HSEsol gives magnesium germanium arsenide (I-42d, No. 122) (remark: without LO-TO splitting) a highest-frequency Γ mode without LO–TO splitting of 300 cm⁻¹. Boltzmann equation in r2SCAN gives Tl2Ag2HfTe4 (C2/m) (temperature: 300) a mean relative phonon linewidth at 300 K (r2SCAN) of 12.2 %. HSE06 predicts that lutetium oxyfluoride (P2_1/c, No. 14) has a HSE06 BTE lattice thermal conductivity κ_L in the best-conducting direction at 300 K of 8.82 W/(m·K). rev-vdW-DF2 gives BiO3Y (R3c, No. 161) an atomic volume of 16 A^3/atom. r²SCAN predicts that Ca2O8Pd3 (C2/m, No. 12) (remark: without LO-TO splitting) has a highest-frequency Γ mode without LO–TO splitting of 638 cm⁻¹. the bands' velocities (r2SCAN, with PBEsol's spin-orbit correction) predicts that Hf4HgRh (P4/mmm, No. 123) has a plasma frequency ω_p (r²SCAN, with any spin-orbit correction) of 3.70 eV. strained cells' levels (r2SCAN, without spin-orbit coupling) predicts that Ga4GeSb2Se (I-4, No. 82) (temperature: 600, bands: hse06, carriers: electrons, doping: 19) has a CBM deformation potential E_def of 5.9 eV. r²SCAN gives Cd6O8Rh (Fm-3m, No. 225) a MFP below which phonons contribute 50% of κ_lat at 300 K (r²SCAN, BTE) of 69.3 nm and a τ_4ph⁻¹/τ_tot⁻¹ for heat-carrying modes (r2SCAN-BTE, T = 300 K) of 10.7 %. HSE06, on the structure from r2SCAN, of the electrons alone, at long wavelengths gives MgAl2SiN4 (I-42m) a birefringence Δn calculated with HSE06 of 0.033 and a refractive index n (HSE06) of 2.036. r2SCAN with independent particles and HSE06's gap, at long wavelengths gives Ba3O9W2 (R-3c, No. 167) an IPA birefringence Δn(0) in the static limit of 0.102 and a long-wavelength refractive index (IPA) of 2.02. HSE06 predicts that Cl2F16O8Pb9 (R-3, No. 148) has a computed band-gap energy of 6.1 eV. r²SCAN gives LaFe2Al8 (Pbam) an atomic volume of 17 A^3/atom. r²SCAN predicts that Ca2V2O7 (C2/m) has a formation energy of -3.0 eV per atom. Experiment gives Ca2V2O7 (P-1) a formation enthalpy of -3083 kJ/mol (298 K, Kubaschewski's thermochemical tables). r²SCAN gives BeCo (Pm-3m, No. 221) a K_0 of 208 GPa. PBEsol gives AgSc2Si2 (P4/mbm, No. 127) an atomic volume of 17 A^3/atom. r²SCAN gives Co4Fe2GaSi (0001) (R-3m, No. 166) a γ_surf of 2.6 J/m^2.